Simulation summary

Within r2SCAN, a (100) slab of tetragonal KBa2O(AsO4) (I4/mcm) is found to have a surface energy of 0.6 J m-2. orthorhombic LiBeN(100) surface (Cmce) was studied in r2SCAN, where its surface energy equals 0.4 J m-2. Within r2SCAN, tetragonal Cu2AuBe2(110) surface (I4/mmm) (slab: large) is found to have an E_ads(C) from r2SCAN of 2.97 eV, an E_ads of CO (r2SCAN) of -0.91 eV and a r2SCAN adsorption energy of C relative to that of CO of 3.88 eV. Within r2SCAN, Zr6B4AsN3 (P-6m2) is found to have a magnetization M of 0.0 μ_B/atom. Within r2SCAN+U+rVV10, rhombohedral Mn2FeNbO6 (R3) is found to have a bulk modulus B_0 of 175 GPa. Within r2SCAN, orthorhombic Ti2VC3 (Immm) is found to have a bulk modulus B_0 of 282 GPa. CaTiN2 (Cmc21) was studied in r2SCAN, where its bulk modulus B_0 equals 115 GPa. tetragonal FePt2(102) surface (I4/mmm) was studied in r2SCAN, where its surface energy equals 2.0 J m-2. CrB-type PrNi(010) surface (spin-unpolarized) was studied in r2SCAN, where its work function φ equals 2.5 eV. monoclinic Sc2Hf2ZrCoNi4Sn5 (C2) was studied in r2SCAN, where its calculated energy band gap equals 0.0 eV. Rb2Cu2ZrTe4 (C222) was studied in DD-r2SCANH with spin-orbit coupling, where its DD-r²SCANH direct–fundamental gap difference E_g,dir − E_g equals 0.24 eV. Within r2SCAN+rVV10, BaMgSbCl (R-3m) is found to have a magnetization M of 0.0 μ_B/atom. monoclinic AgGaP2S6 (C2) was studied in r2SCAN+rVV10, where its shear modulus of elasticity equals 19 GPa and its tensile modulus equals 48 GPa. Within PBEsol, trigonal Li7BaBi (P3m1) is found to have an average volume per atom of 25 Å^3/atom. tetragonal Pb4CdTe5 (I4/m) was studied in r2SCAN+rVV10, where its mass per unit volume equals 7.98 g/cm^3, its energy above the convex hull of competing phases equals 34 meV atom⁻¹ and its E_coh per atom equals 3.09 eV atom⁻¹. Within r2SCAN, Ca3CdTe4O16 (P2) is found to have an average volume per atom of 14 Å^3/atom. trigonal TaPt6Cu2 (P-31m) was studied in r2SCAN, where its magnetization M equals 0.0 μ_B/atom. Interstitial H in orthorhombic AgInTe2 (silver indium ditelluride) (Pna2_1) was studied in r2SCAN+rVV10 (remark: in a cell of 16 atoms), where its relaxation volume Ω_rel of an interstitial hydrogen atom equals -1.1 Å^3. cubic Fe3Zn2B (P4_132) was studied in r2SCAN, where its mass per unit volume equals 7.62 g/cm^3, its energy above the convex hull of competing phases equals 93 meV atom⁻¹, its E_coh per atom equals 3.89 eV atom⁻¹ and its density of states at the Fermi energy equals 0.21 per eV per atom. Within PBEsol, tetragonal UCo2B2(116) surface (I4/mmm) (spin-unpolarized) is found to have a surface energy of 2.6 J m-2. rhombohedral AgNbO3 (silver metaniobate) (R-3) was studied in HSE06, where its calculated min. direct gap equals 3.99 eV and its calculated band gap with SOC equals 3.82 eV. In the lab, AgNbO3 (Pbcm) shows a band gap of 2.8 eV (polycrystal, UV-vis absorption). Zr4SiN2 (Cmcm) was studied in r2SCAN, where its average volume per atom equals 15 Å^3/atom. Within HSE06, rhombohedral ordered Sn0.125Ge0.75Si0.125 (R3m) is found to have a magnetization M of 0.0 μ_B/atom. Within r2SCAN, La3ThRu6Os2 (R-3m) is found to have a bulk modulus B_0 of 165 GPa.